First-principles data

Cd3BeS2Te2(11-20) surface (space group R3m, No. 160), 10.5 Å film by HSE12 (remark: doubtful: it includes the strain energy of another functional's geometry) => surface energy σ 0.24 J/m²
Cd6SSe4Te (space group C2), (100) surface, 19.4 Å film by PBEsol => surface energy σ 0.33 J/m²
NbZrN(101) surface (space group P4/nmm, No. 129), 9.1 Å film by r²SCAN+rVV10 => surface energy σ 2.90 J/m²
Cu2Au3Ge(110) surface (space group P4/mmm, No. 123), 6.6 Å film by r2SCAN => surface energy σ 0.95 J/m²
TiS2 (space group P63mc, No. 186) by optPBE-vdW => V/N 20.3 Å³ per atom [measured: TiS2 (C2/m): volume 39.12 Å³/atom (diffraction)]
InCu4Pd (space group F-43m, No. 216), Sn_In defect, 1 in 4 by LDA (remark: doubtful: it includes the strain energy of another functional's geometry) => ΔE_sub 0.10 eV
Bi2SnBa2(100) surface (space group Cmc21, No. 36), 4.7 Å film by HSE06 => theoretical minimum direct energy gap 1.440 eV
HfNbNiSi2 (space group C2/m), (010) surface, 3.8 Å film by N12 (remark: doubtful: it includes the strain energy of another functional's geometry) => surface energy σ 2.78 J/m²
LiPtPd2 (space group Cmmm) by r2SCAN => lattice parameter along the a axis 5.466 Å, cell length b 5.472 Å, cell length c 3.803 Å, mass density 12.12 g/cc, mean nearest-neighbor separation 2.712 Å, mean bond length at the Li site for 12-fold coordination 2.719 Å
CrNbN (space group P4/nmm, No. 129), neutral N_Cr defect, 24-atom cell by PBEsol => DOS near EF (about ±0.4 eV) 0.484 states/eV per atom
NiCo2AgF8(010) surface (space group Cmmm, No. 65), 10.2 Å film by r2SCAN (remark: not the ground state) => work function Φ 6.55 eV
CuHoS2 (space group Pnma, No. 62) by PBEsol (remark: not the ground state) => V/N 19.8 Å³ per atom [measured: volume 20.76 Å³/atom (diffraction)]
Al6BP7 (space group R3m, No. 160), As_P defect (site 4 of 7), 1 in 21 by DD-RSH-CAM => theoretical widest gap in the density of states around EF 1.966 eV, theoretical HOMO-LUMO energy gap ΔEHL 1.966 eV
ScPt2Zn (space group P4/mmm), (110) surface, 4.7 Å film by PBEsol => work function Φ 4.20 eV
ScSe (space group P63/mmc, No. 194), S_Se defect (site 1 of 2), 1 in 16 by r2SCAN => lattice parameter along the a axis 3.812 Å, cell length c 12.85 Å, average distance from the impurity site to the 6 nearest atoms 2.520 Å, lattice volume change on a per-atom basis -0.817 %
CuIn6Sb2 (space group P-62m), (10-10) surface, 13.6 Å film by LDA (remark: doubtful: it includes the strain energy of another functional's geometry) => surface energy σ 0.49 J/m²